r2SCAN+rVV10 predicts that Ag2PdBr6 (R-3) has a density ρ of 5.77 g cm⁻³, a decomposition energy ΔEd (compound minus competing phases) of -14 meV atom⁻¹ and an energy of cohesion of 2.56 eV/atom.
evGW0 from r2SCAN predicts that alpha-aluminum phosphate has an evGW0 direct band gap of 10.19 eV.
HSE06+D3 predicts that KCuF4 (I4/mcm) has a formation enthalpy of -2.0 eV/atom.
DFT-PBE gives Pt3Sn (I4/mmm) an elastic shear modulus of 30 GPa and a Young's modulus (Y) of 85 GPa.
DFT-r2SCAN predicts that Ti3TaC4 (I4/mmm) has a density ρ of 7.44 g cm⁻³, a decomposition energy ΔEd (compound minus competing phases) of -2 meV atom⁻¹, an energy of cohesion of 7.53 eV/atom and an electronic density of states at the Fermi level N(EF) of 0.23 per eV per atom.
DFT-r2SCAN gives Cu11O6 (C2/m) a density ρ of 6.10 g cm⁻³, an energy of cohesion of 4.01 eV/atom and an electronic density of states at the Fermi level N(EF) of 0.245 per eV per atom.
DFT-r2SCAN gives Hf3Ni3SbAs3 (R3c) a mean atomic volume of 17 Å³ per atom.
DFT-PBE gives OsPTe (P21/c) a magnetic moment per atom of 0.0 μ_B/atom.
DFT-HSE06 gives CaBe2Sb2 (P-3m1) a theoretical Eg^dir of 1.57 eV and a density ρ of 4.55 g cm⁻³.
DFT-HSE06 predicts that iron phosphate (C2) has a theoretical band gap of 4.3 eV.
r2SCAN+rVV10 gives Eu2GeS4 (P21) a mean atomic volume of 24 Å³ per atom. As measured, Eu2GeS4 (P21/m) has a volume of 24.56 Å³/atom (diffraction).
r2SCAN+U predicts that AgVF6 (P312) has a mean atomic volume of 14 Å³ per atom.
r2SCAN+rVV10 predicts that Cs4Fe2O3Se2 (P-3m1) has a maximum local magnetic moment of 3.41 μB, a spontaneous magnetization of 0.00 T and a FM stabilisation energy against the most favourable competing order of -424 meV per magnetic atom.
DFT-r2SCAN predicts that Hf3Co2RuSn3 (P-62m) has a magnetic moment per atom of 0.0 μ_B/atom.
DFT-r2SCAN predicts that Mg2PtSe4 (Imma) (no spin) has a density ρ of 5.72 g cm⁻³, an energy of cohesion of 3.64 eV/atom and an electronic density of states at the Fermi level N(EF) of 0.052 per eV per atom.
HSEsol predicts that Cu2SnBr6 (C2/m) has a theoretical band gap of 1.7 eV.